Calculated properties

Task: estimate the derived from HSE06, and from the study of doping limits (r²SCAN+rVV10, against HSE06's band edges) result for Al2GeTe (space group I-42d).
Answer: separation of the n-type and p-type Fermi-level pinning energies 1.13 eV

Task: estimate the r²SCAN+rVV10 result for Zn$_{4}$TeSe$_{3}$ (space group No. 160).
Answer: density 5.46 g/cm3, energy above the lowest-energy combination of other phases 23 meV atom⁻¹ and cohesive energy of the solid 2.90 eV per atom

Q: What does r2SCAN give for MnFe$_{3}$P$_{2}$ (space group No. 6)?
A: The B$_{0}$ is 153 GPa.

Task: estimate the RPBE result for a (011)-oriented orthorhombic triiron boride surface (space group No. 62).
Answer: adsorption energy of intact N$_{2}$ (RPBE) -0.50 eV

Task: estimate the r2SCAN result for Mn2Ge (space group Pnma).
Answer: maximum local moment m$_{max}$ 3.79 μB, saturation magnetization 0.00 T, absolute spin polarisation at the Fermi level 0.00 % and energy of the lowest non-ferromagnetic order relative to the ferromagnetic state -43 meV per magnetic atom

Task: estimate the the study of a defect (r²SCAN+rVV10, against HSE06's band edges) result for the H interstitial in Er$_{3}$O$_{2}$F$_{5}$ (space group No. 62).
Answer: mid-gap defect formation energy in the most favourable chemical-potential limit 1.78 eV

Task: estimate the r2SCAN result for Zr4Pt2N (space group Fd-3m).
Answer: surface formation energy of the most favourable termination of the easiest face at the N-rich extreme 1.89 J/m² and work function Φ for the most stable facet and termination at the N-rich limit 2.97 eV

Q: What does r²SCAN+rVV10 give for Sr$_{2}$GeTe$_{2}$S$_{2}$ (space group No. 11)?
A: The V/N is 28.7 Å³/atom.

Task: estimate the r2SCAN result for Tl$_{2}$Ti$_{2}$O$_{5}$ (space group No. 12).
Answer: heat of formation -2.46 eV per atom

Task: estimate the r²SCAN+rVV10 result for the (60-1) surface of Ba19In9N9 (space group C2/m).
Answer: surface energy per unit area 0.65 J/m²

Task: estimate the r²SCAN+rVV10 result for CaGeSe$_{2}$ (space group No. 166).
Answer: density 4.64 g/cm3, energy above the lowest-energy combination of other phases 110 meV atom⁻¹ and cohesive energy of the solid 4.10 eV per atom

Q: What does r²SCAN+rVV10 give for KBa$_{4}$O$_{5}$ (space group No. 71)?
A: The theoretical bandgap energy is 0.00 eV.

Q: What does r²SCAN+rVV10 give for Mg3Te2Se (space group Cc)?
A: The magnetic moment is 0.00 μB per atom.

Task: estimate the r²SCAN+U result for CsCr$_{3}$O$_{8}$ (space group No. 62).
Answer: V/N 15.5 Å³/atom
Measurements on CsCr3O8 (Pnma) find a volume of 15.12 Å³/atom (diffraction).

Q: What does r²SCAN+rVV10 give for SnTe5 (space group P2/m)?
A: The magnetic moment is 0.00 μB per atom.

Task: estimate the r2SCAN result for a (100)-oriented Hf$_{2}$Ti$_{3}$Ge$_{4}$ surface (space group No. 14).
Answer: surface energy per unit area 1.74 J/m²

Task: estimate the r2SCAN result for the (332) surface of Nb4FeP (space group I422).
Answer: surface energy per unit area 2.46 J/m²

Task: estimate the r2SCAN result for the H interstitial in La$_{2}$AgIn$_{8}$ (space group No. 123).
Answer: binding energy (BE) of one additional H atom -0.31 eV, relaxation volume of one H interstitial 3.5 Å³ and change in total magnetic moment of the cell on adding one H atom 0.00 μB

Task: estimate the r2SCAN result for the (201) surface of BaCaGe (space group Pnma).
Answer: surface energy per unit area 0.64 J/m²

Task: estimate the PBEsol result for the Be interstitial in Ni$_{31}$Si$_{12}$ (space group No. 150).
Answer: change in total magnetic moment of the cell on adding one Be atom 0.00 μB

Task: estimate the r2SCAN result for the (103) surface of Ag2CdGeSe4 (space group I-4).
Answer: surface energy per unit area 0.40 J/m²

Q: What does HSE06 give for Mg$_{2}$NbN$_{3}$ (space group No. 9)?
A: The magnetic moment is 0.00 μB per atom.

Q: What does r2SCAN give for the (110) surface of TaFePd6 (space group P4/mmm)?
A: The surface energy per unit area is 2.08 J/m².

Task: estimate the r2SCAN result for a neutral Se vacancy in ErAsSe (space group No. 62) (under selenium-rich conditions).
Answer: defect formation enthalpy ΔH$_{f}$ 3.31 eV